Simulation summary

[GGA-PBEsol] L12 MgAg3 (Pm-3m), -2.4% biaxial strain in the (001) plane, other dimensions held (remark: doubtful): strain energy = 13.17 meV/atom
[BLYP] AlB2N2P (P3m1, trigonal), (0001)-plane biaxial strain: -3%: volume = 10 Å³ per atom
[rVV10] Al3Cu2 (P-3m1, trigonal), (0001)-plane biaxial strain: -2%: volume = 15 Å³ per atom
[PET-OMAD-S+D3(BJ) (machine-learned potential)] cubic gallium monoarsenide, (001)-plane biaxial strain: -4.5%: strain energy = 31.88 meV/atom, ⟨σ_∥⟩ (tension positive) = -5.455 GPa
[PET-OMAD-S (machine-learned potential)] Na2O (sodium monoxide) (Fm-3m, cubic), under 7.5 GPa pressure: compression modulus = 78 GPa [measured: Na2O (Fm-3m) at ambient pressure: bulk modulus = 55.6 GPa (synchrotron powder X-ray diffraction in a diamond anvil cell)]
[r²SCAN] Ag2AlNi (F-43m, cubic), same cell size and shape as NiCu2Al: compression modulus = 384 GPa
[LAK] Ge2Si (I41/amd, tetragonal), (001)-plane biaxial strain: +2%: volume = 23 Å³ per atom
[r²SCAN] MgS2TeZn2 (P3m1, trigonal), same cell size and shape as CdZn2S2Te: conduction-band effective mass = 0.19 m₀
[SevenNet-l3i5 (machine-learned potential)] AuGaPdSn (P3m1, trigonal): single-crystal elastic constant C44 = 13.65 GPa, Poisson's ratio from the Hill-averaged bulk and shear moduli = 0.453
[r²SCAN] hexagonal close-packed metallic silver: volume = 17 Å³ per atom [measured: volume = 17.81 Å³/atom (diffraction)]
[PET-MAD-S 1.6 (machine-learned potential)] CaCd2P2 (P-3m1, trigonal): average lattice thermal conductivity at 300 K = 3.484 W/m-K, phonon thermal conductivity κ_ph in the plane normal to c at 300 K = 3.692 W/m-K, c-axis lattice thermal conductivity at 300 K = 3.070 W/m-K, direction-averaged lattice contribution to the thermal conductivity at 300 K with every element isotopically pure = 3.544 W/m-K
[GGA-PBEsol] hexagonal-diamond germanium (P63/mmc, hexagonal), under 3 GPa pressure: volume = 22 Å³ per atom [measured: Ge (Fd-3m) at ambient pressure: volume = 22.64 Å³/atom (298 K, diffraction)]